Task: estimate the r2SCAN result for SrAu₉Al₂ (I4₁/amd).
Answer: mean net atomic charge of Sr from Bader analysis 1.52 e, mean net atomic charge of Au from Bader analysis -0.58 e and mean net atomic charge of Al from Bader analysis 1.86 e

Q: What does r2SCAN give for Mg₃AgIn₄ (C2/m)?
A: The silver 4d density of states at the Fermi energy per eV per silver atom is 0.031, the indium 5s density of states at the Fermi energy per eV per indium atom is 0.12 and the indium 5p density of states at the Fermi energy per eV per indium atom is 0.43.

Task: estimate the r2SCAN result for Ca2YMg6 (P6/mmm).
Answer: ρλ figure of merit along the worst transport axis 18.3 ×10⁻¹⁶ Ω m²

As measured, SrFeO3 (Pm-3m) has a band gap of 0.0 eV (film, ellipsometry).
Task: estimate the HSE06 result for SrFeO₃ (C222₁).
Answer: calculated energy gap 1.0 eV

Task: estimate the r2SCAN+rVV10 shifted to the HSE06 gap result for YAuSnTe₃ (P2₁/m).
Answer: static index of refraction (electronic only) 3.84, clamped-ion dielectric permittivity ε(∞) 14.7, index of refraction n for 589 nm light 5.17, long-wavelength Δn 0.417, birefringence Δn at 589 nm 0.922 and threshold energy for direct absorption of 1 per micrometer 1.16 eV

Task: estimate the r2SCAN+U result for FeCr2Ti3(PO4)6 (P1).
Answer: E above hull 48 meV atom⁻¹ and density ρ 3.26 g/cm³

Task: estimate the r2SCAN+rVV10 result for Sr₂ScGeSe₅ (Cmc2₁).
Answer: EFG Vzz (Sc) -2.21 ×10²¹ V/m², asymmetry parameter of the electric field gradient at Sc 0.94, unsigned quadrupole coupling constant (QCC) of Sc 11.8 MHz, Sc NQR frequency ν_NQR (highest line) 2.28 MHz, EFG Vzz (Ge) -7.57 ×10²¹ V/m² and asymmetry parameter of the electric field gradient at Ge 0.86

Q: What does r2SCAN+rVV10 give for Rb₃Y₂UTe₆ (C2/m)?
A: The U local moment is 2.82 Bohr magnetons.

Q: What does r2SCAN shifted to the HSE06 gap give for Rb2Cr2O7 (C2/c)?
A: The threshold energy for direct absorption of 1 per micrometer is 4.32 eV, the calculated offset of the absorption onset above the band gap is 0.00 eV, the threshold energy for direct absorption of 10 per micrometer is 4.38 eV, the 589 nm absorption coefficient due to k-conserving transitions is 0.00 per μm and the ideal solar cell efficiency for a 0.5 μm thick absorber with direct absorption only is 0.0 %.

Task: estimate the r2SCAN result for Hf₂TiNiIr₂Al₃ (Amm2).
Answer: ρλ figure of merit along the worst transport axis 216 ×10⁻¹⁶ Ω m²

Q: What does r2SCAN+rVV10 shifted to the HSE06 gap give for C₁₀H₈N₂O₄S (P1̄)?
A: The threshold energy for direct absorption of 1 per micrometer is 3.18 eV, the calculated offset of the absorption onset above the band gap is 0.03 eV, the threshold energy for direct absorption of 10 per micrometer is 3.42 eV, the 589 nm absorption coefficient due to k-conserving transitions is 0.00 per μm and the ideal solar cell efficiency for a 0.5 μm thick absorber with direct absorption only is 2.9 %.

When ZrBe5 (P6/mmm) is measured, the density is 3.598 g/cm³ (X-ray density).
Task: estimate the r2SCAN result for ZrBe₅ (P6/mmm).
Answer: shear modulus μ 113 GPa, Young's modulus (Y) 263 GPa, Poisson ratio 0.16, density ρ 3.63 g/cm³, B 129 GPa and Ranganathan–Ostoja-Starzewski anisotropy index 0.68

Task: estimate the r2SCAN+U+rVV10 result for Tl2Mn(SO4)2·6H2O (P21/c).
Answer: absolute difference between majority- and minority-spin VBM energies 1.22 eV and energy separation between the spin-up and spin-down conduction band minima 0.00 eV

Q: What does r2SCAN give for MgZrZn₁₀ (Pmmm)?
A: The ε″ (interband, 3 eV) is 27 and the ε″ (interband, 5 eV) is 4.9.

Experimentally, Gd2NBr3 (P-1) has a volume of 26.43 Å³/atom (diffraction).
Task: estimate the r2SCAN+rVV10 result for Gd₂NBr₃ (P1̄).
Answer: average volume per atom 26 Å^3/atom

Q: What does r2SCAN give for Pd3Au2Al4 (C2/m)?
A: The DOS at the Fermi level (SOC included) is 0.23 per eV per atom.